DFT results

ordered Cd0.5Zn0.5Te (R3m, no. 160) | PET-MAD-S 1.6 (machine-learned potential) | wavenumber of the lowest-lying optical phonon at the Brillouin zone centre (negative if imaginary): 38.17 cm-1
In2AsF (P4/nmm, no. 129) | DFT (r2SCAN) (remark: doubtful: it includes the strain energy of another functional's geometry) | formation energy: -0.94 eV per atom
NaSbF6 (Fm-3m, no. 225) | DFT-PBE | volume: 19.3 Å³/atom; vs experiment: volume 17.13 Å³/atom (diffraction)
AlBAs2 (Cm, no. 8) | DFT-PBEsol | density of states within about 0.4 eV of the Fermi energy: 0.153 states/eV per atom
Mn3PtN (R-3m, no. 166) | DFT-PBEsol | net magnetization: 0.00 Bohr magnetons per atom
Ta2NbGe6 (C222, no. 21) | MACE-MPA-0 (machine-learned potential) | formation energy: -0.28 eV per atom
pyrite-type IrO2 | DFT-PBEsol (remark: without LO-TO splitting) | highest optical phonon frequency at Γ: 694 cm-1; vs experiment: IrO2 (rutile, P42/mnm): highest zone-centre phonon 752 cm⁻¹ (A1g, highest of Raman-active modes only, Raman scattering)
BiNbSb2O10 (Pm) | DFT (r2SCAN) (remark: doubtful: it includes the strain energy of another functional's geometry) | formation energy: -1.53 eV per atom
NaBiS2 (I41/amd, no. 141), +3% isotropic strain within the (001) plane | DFT (r2SCAN) | volume: 24.4 Å³/atom
AgAuS (Cmcm, no. 63) | DFT-PBEsol | length of lattice vector a: 4.461 angstrom | lattice constant b: 7.170 angstrom | c-axis lattice parameter: 7.461 angstrom | crystallographic density D_x: 9.377 g cm⁻³ | ⟨d_NN⟩: 2.387 angstrom | distance from silver to the closest atom in its first coordination shell: 2.419 angstrom; vs experiment: AgAuS (petrovskaite): density 9.44 g/cm³ (X-ray density)
β-CdIn2Se4 (I-4, no. 82) | HSE06@PBE | calculated band gap: 1.72 eV; vs experiment: band gap 1.3 eV (β, indirect, absorption edge)
Nb2W2Mo3 (R3m) | DFT-PBEsol | length of lattice vector a: 3.017 angstrom | c-axis lattice parameter: 43.78 angstrom | crystallographic density D_x: 12.14 g cm⁻³ | ⟨d_NN⟩: 2.688 angstrom | distance from niobium to the closest atom in its first coordination shell: 2.723 angstrom | d_max from Nb to its first coordination shell: 3.017 angstrom
rock-salt LiCl (Fm-3m), +2% biaxial strain in the (001) plane, other dimensions held | DFT-PBEsol | static dielectric constant ε_0: 14.5; vs experiment: unstrained LiCl (Fm-3m): static permittivity 11.05 (298 K, at 2 MHz)
Mo3InTe3 (P63/m, no. 176) | DFT (r2SCAN) | volume: 26.3 Å³/atom
Nb4FeS8 (F-43m) | DFT (r2SCAN) | net magnetization: 0.31 Bohr magnetons per atom
CaHfAg7Hg3 (Pm, no. 6) | DFT-PBEsol | volume: 19.0 Å³/atom
Pr2PdO4 (I4/mmm, no. 139) | CHGNet 0.3.0 (machine-learned potential) (remark: without LO-TO splitting) | highest optical phonon frequency at Γ: 474 cm-1
La2NiScO6 (P4/mmm, no. 123) | DFT-PBEsol | formation energy: -2.86 eV per atom
ordered Si2.5Ge0.5N4 (Cc, no. 9) | LAK (remark: doubtful: it includes the strain energy of another functional's geometry) | formation energy: -1.10 eV per atom
SnSi11 (Cm, no. 8) | GFN1-xTB (tight binding) | B_0: 69 GPa
MnPtGe (P-62m, no. 189) | DFT-PBE | largest single-site spin moment (m_max): 3.460 μ_B
ZrSi3C2Ge2 (P3m1, no. 156) | DFT-PBE | density of states within about 0.2 eV of the Fermi energy: 0.319 states/eV per atom
NaYF4 (R-3m), +1% uniaxial strain along [0001] | DFT-PBE | length of lattice vector a: 3.937 angstrom | c-axis lattice parameter: 19.34 angstrom | crystallographic density D_x: 3.606 g cm⁻³ | ⟨d_NN⟩: 2.274 angstrom | distance from yttrium to the closest atom in its first coordination shell: 2.156 angstrom | d_max from Y to its first coordination shell: 2.332 angstrom; vs experiment: unstrained NaYF4 (β, fluorite structure, Fm-3m): density 3.87 g/cm³ (298 K)
NbMnCoAl (F-43m, no. 216), -0.5% isotropic strain within the (001) plane | DFT-PBEsol | wavenumber of the lowest-lying optical phonon at the Brillouin zone centre (negative if imaginary): 221.8 cm-1